Crystal	Space group	Case	experimental value	Theory	Result
KICl2	R-3m	-	-	DFT-HSE06	lattice constant a 5.045 Å; lattice constant c 23.36 Å
RhPd	P-3m1	-	-	DFT-r2SCAN	lattice constant a 2.719 Å; lattice constant c 8.980 Å; density 12.10 g/cm³; mean distance to the nearest neighbour 2.677 Å; shortest distance between two atoms 2.635 Å
InWO4F	C2/m	S at the O position (site 1 of 3), 1 in every 16 substituted	-	DFT-HSE06	lattice constant a 9.096 Å; lattice constant b 7.114 Å; lattice constant c 9.114 Å; mean distance from the doped site to its nearest neighbour 2.225 Å; change in volume per atom 0.461 %
InAl4As3Sb2	C2	Si at the Al position (next to 2 As and 2 Sb), 1 in every 12 substituted	-	DFT-r2SCAN	lattice constant a 13.19 Å; lattice constant b 5.943 Å; lattice constant c 9.383 Å; mean distance from the doped site to its 4 nearest neighbours 2.541 Å; change in volume per atom -0.065 %
ordered Ge0.125Si0.875	P1	Sb at the Si position (site 6 of 14), 1 in every 28 substituted	-	DFT-r2SCAN	lattice constant a 3.892 Å; lattice constant b 8.696 Å; lattice constant c 10.27 Å; mean distance from the doped site to its 4 nearest neighbours 2.587 Å; change in volume per atom 1.521 %
minium (Pb3O4)	-	As at the Pb position (6-fold site), 1 in every 12 substituted	-	DFT-r2SCAN	lattice constant a 8.803 Å; lattice constant c 6.581 Å; mean distance from the doped site to its 6 nearest neighbours 1.867 Å; change in volume per atom -2.955 %
Zn3Mo2O9	P2_1/m	Hg at the Zn position (site 3 of 3), 1 in every 6 substituted	-	DFT-PBEsol	lattice constant a 7.828 Å; lattice constant b 7.250 Å; lattice constant c 8.336 Å; mean distance from the doped site to its 5 nearest neighbours 2.243 Å; change in volume per atom 3.140 %
Mn3Al2B2	Cmmm	-	-	DFT-PBEsol	lattice constant a 2.855 Å; lattice constant b 17.11 Å; lattice constant c 2.815 Å
HfZr3Se6Te2	Cm	-	-	r2SCAN+D3(BJ)	lattice constant a 26.43 Å; lattice constant b 3.829 Å; lattice constant c 6.630 Å
InGa7P7As	Cm	-	-	DFT-HSE06	lattice constant a 7.838 Å; lattice constant b 15.69 Å; lattice constant c 5.544 Å
Nb2FePd	P4/mmm	-	-	DFT-r2SCAN	lattice constant a 2.825 Å; lattice constant c 7.536 Å; density 9.614 g/cm³; mean distance to the nearest neighbour 2.664 Å; shortest distance between two atoms 2.610 Å
NaCN4H3O	Pmma	P substituting for C, 1 in 4	-	HSE06+D3	lattice constant a 6.496 Å; lattice constant b 5.824 Å; lattice constant c 5.567 Å; mean distance from the doped site to its nearest neighbour 1.426 Å; change in volume per atom 2.969 %
WMo4S8Se2	Cm	P at the S position (site 4 of 8), 1 in every 24 substituted	-	r2SCAN+rVV10	lattice constant a 5.556 Å; lattice constant b 3.208 Å; lattice constant c 30.99 Å; mean distance from the doped site to its 3 nearest neighbours 2.421 Å; change in volume per atom -0.898 %
Hf3PtS4Te4	P2/m	-	-	r2SCAN+D3(BJ)	lattice constant a 6.650 Å; lattice constant b 3.754 Å; lattice constant c 12.79 Å
Ca4IrO6	R-3c	Mo substituting for Ir, 1 in 4	-	DFT-r2SCAN	lattice constant a 9.317 Å; lattice constant c 11.21 Å; mean distance from the doped site to its 6 nearest neighbours 1.927 Å; change in volume per atom 0.585 %
BaH2O7Cl2	C2/c	Se substituting for O (site 4 of 4), 1 in 14	-	DFT-HSE06	lattice constant a 13.45 Å; lattice constant b 8.052 Å; lattice constant c 9.754 Å; mean distance from the doped site to its nearest neighbour 2.202 Å; change in volume per atom 10.16 %
black P	-	N at a substitutional site, 1 in every 24 substituted	-	r2SCAN+D3(BJ)	lattice constant a 3.242 Å; lattice constant b 10.59 Å; lattice constant c 4.414 Å; mean distance from the doped site to its 3 nearest neighbours 1.781 Å; change in volume per atom -2.057 %
IrRh4Al5	P4/mmm	-	-	DFT-r2SCAN	lattice constant a 2.979 Å; lattice constant c 14.91 Å; density 9.268 g/cm³; mean distance to the nearest neighbour 2.578 Å; shortest distance between two atoms 2.574 Å
KTe3O6F	R-3	Ba at the K position, 1 in every 4 substituted	-	DFT-r2SCAN	lattice constant a 9.535 Å; lattice constant c 13.94 Å; mean distance from the doped site to its 7 nearest neighbours 2.820 Å; change in volume per atom 0.289 %
Y4GeBi2Te	P2/m	Sb substituting for Te, 1 in 4	-	DFT-r2SCAN	lattice constant a 7.591 Å; lattice constant b 4.358 Å; lattice constant c 7.580 Å; mean distance from the doped site to its 6 nearest neighbours 3.067 Å; change in volume per atom 0.081 %
Ca3SiO4Br2	P-1	-	-	DFT-r2SCAN	lattice constant a 5.979 Å; lattice constant b 7.605 Å; lattice constant c 8.411 Å; density 3.438 g/cm³; mean distance to the nearest neighbour 2.103 Å; shortest distance between two atoms 1.626 Å
Nb2Te	C2/m	-	-	DFT-r2SCAN	lattice constant a 14.71 Å; lattice constant b 3.558 Å; lattice constant c 9.596 Å
Cs2PuO2Cl4	C2/m	-	a = 11.785, b = 7.693, c = 5.729 Å (single crystal, 100 K, single-crystal X-ray diffraction, on the paper's own axes)	DFT-PBEsol	lattice constant a 12.21 Å; lattice constant b 7.439 Å; lattice constant c 5.942 Å; density 4.229 g/cm³; mean distance to the nearest neighbour 2.526 Å; β of the conventional cell 95.88 °
RhCo3Sb12	R-3	-	-	DFT-r2SCAN	lattice constant a 12.93 Å; lattice constant c 7.870 Å